{"formula": "Fe4CoGa5", "sg": "P4/mmm", "case": "-1% biaxial strain in the (001) plane", "xc": "PBEsol", "a [Å]": 2.823, "cell length c [Å]": 14.43, "theoretical density [g cm⁻³]": 9.116, "average nearest-neighbor distance ⟨d_NN⟩ [Å]": 2.462, "shortest Co–neighbor distance in the first coordination shell [Å]": 2.461, "longest center-to-vertex distance in the Co coordination polyhedron [Å]": 2.461}
{"formula": "Ni2CuIn5", "sg": "No. 44", "xc": "r2SCAN", "a [Å]": 3.061, "unit-cell edge length b [Å]": 4.233, "cell length c [Å]": 24.34, "theoretical density [g cm⁻³]": 7.950, "average nearest-neighbor distance ⟨d_NN⟩ [Å]": 2.707, "shortest In–neighbor distance in the first coordination shell [Å]": 2.613}
{"formula": "Ag5Cu3", "sg": "No. 10", "xc": "r2SCAN", "a [Å]": 6.936, "unit-cell edge length b [Å]": 2.824, "cell length c [Å]": 6.981, "theoretical density [g cm⁻³]": 10.01, "average nearest-neighbor distance ⟨d_NN⟩ [Å]": 2.608, "conventional unit cell angle β [degrees]": 117.7}
{"formula": "Mo2InGaO8", "sg": "No. 44", "case": "under 7.5 GPa", "xc": "r2SCAN", "a [Å]": 6.491, "unit-cell edge length b [Å]": 6.544, "cell length c [Å]": 6.209, "theoretical density [g cm⁻³]": 6.352, "average nearest-neighbor distance ⟨d_NN⟩ [Å]": 1.944, "shortest Mo–neighbor distance in the first coordination shell [Å]": 1.873}
{"formula": "Ti3MoPd2", "sg": "P-3m1", "case": "at 4 GPa", "xc": "r2SCAN", "a [Å]": 4.423, "cell length c [Å]": 10.77, "theoretical density [g cm⁻³]": 8.233, "average nearest-neighbor distance ⟨d_NN⟩ [Å]": 2.651, "shortest Pd–neighbor distance in the first coordination shell [Å]": 2.647, "longest center-to-vertex distance in the Pd coordination polyhedron [Å]": 2.738}
{"formula": "silicon(II) sulfide", "sg": "No. 36", "case": "uniaxial strain ε = +1.5% along [100]", "xc": "rVV10", "a [Å]": 3.408, "unit-cell edge length b [Å]": 13.28, "cell length c [Å]": 3.972, "theoretical density [g cm⁻³]": 2.222, "average nearest-neighbor distance ⟨d_NN⟩ [Å]": 2.190, "shortest S–neighbor distance in the first coordination shell [Å]": 2.190, "expt.": "unstrained SiS (phase not stated): density = 1.853 g/cm³ (288 K)"}
{"formula": "NiAg2CuIn2", "sg": "No. 156", "case": "under biaxial strain of -4.5% in the (0001) plane", "xc": "r2SCAN", "a [Å]": 4.307, "cell length c [Å]": 5.979, "theoretical density [g cm⁻³]": 9.814, "average nearest-neighbor distance ⟨d_NN⟩ [Å]": 2.650, "shortest Ag–neighbor distance in the first coordination shell [Å]": 2.697, "longest center-to-vertex distance in the Ag coordination polyhedron [Å]": 3.347}
{"formula": "IrNiGe2Si2", "sg": "No. 166", "xc": "r2SCAN", "a [Å]": 4.001, "cell length c [Å]": 19.78, "theoretical density [g cm⁻³]": 8.218, "average nearest-neighbor distance ⟨d_NN⟩ [Å]": 2.404}
{"formula": "C12O12Ru4S4", "sg": "I-43m", "case": "at 4.5 GPa", "xc": "r2SCAN+rVV10", "a [Å]": 9.508, "theoretical density [g cm⁻³]": 3.356, "average nearest-neighbor distance ⟨d_NN⟩ [Å]": 1.397, "ΔV/V [%]": -13.50}
{"formula": "Sr2Ca2MgCdP4", "sg": "Cm", "case": "+2% uniaxial strain along [100]", "xc": "r2SCAN", "a [Å]": 17.03, "unit-cell edge length b [Å]": 4.258, "cell length c [Å]": 6.939, "theoretical density [g cm⁻³]": 3.406, "average nearest-neighbor distance ⟨d_NN⟩ [Å]": 2.757, "shortest Sr–neighbor distance in the first coordination shell [Å]": 3.070}
{"formula": "Au8Zn2Al", "sg": "No. 12", "xc": "r2SCAN", "a [Å]": 14.68, "unit-cell edge length b [Å]": 4.127, "cell length c [Å]": 6.428, "theoretical density [g cm⁻³]": 15.59, "average nearest-neighbor distance ⟨d_NN⟩ [Å]": 2.672, "conventional unit cell angle β [degrees]": 108.5}
{"formula": "Bi2Sb2STe5", "sg": "No. 10", "case": "under biaxial strain of +0.5% in the (001) plane", "xc": "HSE06+D3", "a [Å]": 7.395, "unit-cell edge length b [Å]": 4.274, "cell length c [Å]": 10.44, "theoretical density [g cm⁻³]": 6.901, "average nearest-neighbor distance ⟨d_NN⟩ [Å]": 3.000, "shortest Bi–neighbor distance in the first coordination shell [Å]": 3.031}
{"formula": "Zn4S2SeTe", "sg": "No. 156", "case": "uniaxial strain ε = +1% along [0001]", "xc": "r2SCAN", "a [Å]": 3.976, "cell length c [Å]": 26.45, "theoretical density [g cm⁻³]": 4.882, "average nearest-neighbor distance ⟨d_NN⟩ [Å]": 2.401, "shortest S–neighbor distance in the first coordination shell [Å]": 2.329, "longest center-to-vertex distance in the S coordination polyhedron [Å]": 2.405}
{"formula": "NaGaTe2", "sg": "No. 115", "case": "under biaxial strain of +0.5% in the (001) plane", "xc": "HSE06", "a [Å]": 4.310, "cell length c [Å]": 7.435, "theoretical density [g cm⁻³]": 4.183, "average nearest-neighbor distance ⟨d_NN⟩ [Å]": 2.755, "shortest Te–neighbor distance in the first coordination shell [Å]": 2.654, "longest center-to-vertex distance in the Te coordination polyhedron [Å]": 2.654}
{"formula": "Pb3MgSe4", "sg": "No. 166", "case": "uniaxial strain ε = -0.75% along [1-100]", "xc": "r2SCAN", "a [Å]": 4.210, "cell length c [Å]": 42.21, "theoretical density [g cm⁻³]": 7.360, "average nearest-neighbor distance ⟨d_NN⟩ [Å]": 2.962, "shortest Pb–neighbor distance in the first coordination shell [Å]": 3.049, "longest center-to-vertex distance in the Pb coordination polyhedron [Å]": 3.093}
{"formula": "monoclinic disilver carbonate", "xc": "r2SCAN", "a [Å]": 3.174, "unit-cell edge length b [Å]": 9.659, "cell length c [Å]": 4.907, "theoretical density [g cm⁻³]": 6.101, "average nearest-neighbor distance ⟨d_NN⟩ [Å]": 1.599, "conventional unit cell angle β [degrees]": 93.63, "expt.": "a = 4.852, b = 9.553, c = 3.255 Å (diffraction structure refinement, on the paper's own axes), density = 6077 kg/m³, or 6.077 g/cm³ (298 K)"}
{"formula": "CAl4Cl6O", "sg": "No. 160", "case": "under 2 GPa", "xc": "HSE06+D3", "a [Å]": 12.11, "cell length c [Å]": 6.786, "theoretical density [g cm⁻³]": 2.014, "average nearest-neighbor distance ⟨d_NN⟩ [Å]": 1.941, "shortest O–neighbor distance in the first coordination shell [Å]": 1.133, "longest center-to-vertex distance in the O coordination polyhedron [Å]": 1.133}
{"formula": "Fe5Co2Ni", "sg": "I4/mmm", "case": "+2% biaxial strain in the (001) plane", "xc": "r2SCAN", "a [Å]": 5.797, "cell length c [Å]": 5.579, "theoretical density [g cm⁻³]": 8.074, "average nearest-neighbor distance ⟨d_NN⟩ [Å]": 2.479, "shortest Ni–neighbor distance in the first coordination shell [Å]": 2.479, "longest center-to-vertex distance in the Ni coordination polyhedron [Å]": 2.479}
{"formula": "Nb8Fe", "sg": "No. 139", "xc": "r2SCAN", "a [Å]": 9.707, "cell length c [Å]": 3.259, "theoretical density [g cm⁻³]": 8.644, "average nearest-neighbor distance ⟨d_NN⟩ [Å]": 2.754}
{"formula": "Zr4NbGa3", "sg": "No. 139", "xc": "r2SCAN", "a [Å]": 4.723, "cell length c [Å]": 13.73, "theoretical density [g cm⁻³]": 7.234, "average nearest-neighbor distance ⟨d_NN⟩ [Å]": 2.872}
{"formula": "TiFe2In", "sg": "No. 123", "case": "↑↓↑↓ spin order", "xc": "PBEsol", "a [Å]": 3.008, "cell length c [Å]": 5.984, "theoretical density [g cm⁻³]": 8.415, "average nearest-neighbor distance ⟨d_NN⟩ [Å]": 2.559}
{"formula": "Sn6S2PoTe3", "sg": "No. 12", "case": "uniaxial strain ε = +0.75% along [010]", "xc": "r2SCAN", "a [Å]": 7.545, "unit-cell edge length b [Å]": 13.58, "cell length c [Å]": 7.605, "theoretical density [g cm⁻³]": 6.223, "average nearest-neighbor distance ⟨d_NN⟩ [Å]": 2.935, "shortest Po–neighbor distance in the first coordination shell [Å]": 3.186}
{"formula": "Cd4Hg2SeSTe4", "sg": "C222", "case": "-0.5% biaxial strain in the (001) plane", "xc": "HSE06", "a [Å]": 6.366, "unit-cell edge length b [Å]": 18.95, "cell length c [Å]": 6.441, "theoretical density [g cm⁻³]": 6.293, "average nearest-neighbor distance ⟨d_NN⟩ [Å]": 2.716, "shortest Se–neighbor distance in the first coordination shell [Å]": 2.704}
{"formula": "zinc monoselenide", "sg": "No. 186", "case": "uniaxial strain ε = -1.6% along [11-20]", "xc": "PBEsol", "a [Å]": 3.986, "cell length c [Å]": 32.65, "theoretical density [g cm⁻³]": 5.397, "average nearest-neighbor distance ⟨d_NN⟩ [Å]": 2.431, "shortest Se–neighbor distance in the first coordination shell [Å]": 2.431, "longest center-to-vertex distance in the Se coordination polyhedron [Å]": 2.443, "expt.": "unstrained ZnSe (F-43m): density = 5.27 g/cm³ (Irtran 4)"}